MACE-MPA-0 (machine-learned potential) run on ordered CdSe0.5Te0.5 (P4/mmm) finished: volume = 26 Å³ per atom
PBE run on LaYGa2O6 (P4/mmm), external pressure of 2 GPa finished: volume = 12 Å³ per atom
rigid-ion Morse (force field) run on SnGeSi2O8 (P1), ε_[001] = -0.8%, uniaxial finished: volume = 18 Å³ per atom
MACE-MPA-0 (machine-learned potential) run on vacancy-ordered double perovskite Rb2SnCl6 (Fm-3m), -3% uniaxial strain along [110] finished: volume = 31 Å³ per atom; vs expt.: unstrained Rb2SnCl6 (Fm-3m): volume = 28.94 Å³/atom (diffraction)
PBEsol run on ErScAuGa (F-43m) finished: volume = 20 Å³ per atom
PBEsol run on RuIr (C2/m) finished: volume = 14 Å³ per atom
PBEsol run on LiAgF4 (P21/c), +4.5% uniaxial strain along [100] finished: volume = 14 Å³ per atom
rigid-ion Morse (force field) run on Zr2TiSiO8 (Cmm2) finished: volume = 11 Å³ per atom
CHGNet 0.3.0 (machine-learned potential) run on KCr3O8 (C2/m), ε_[001] = +2%, uniaxial finished: volume = 16 Å³ per atom; vs expt.: unstrained KCr3O8 (C2/m): volume = 14.89 Å³/atom (diffraction)
r2SCAN run on Nb2Ti3N5 (I4/mmm) finished: volume = 10 Å³ per atom
PBE+D3(BJ) run on In2AlGaSSe3 (P3m1) finished: volume = 26 Å³ per atom
PET-MAD-S 1.6 (machine-learned potential) run on Pb2Pd3Al (R-3m) finished: volume = 19 Å³ per atom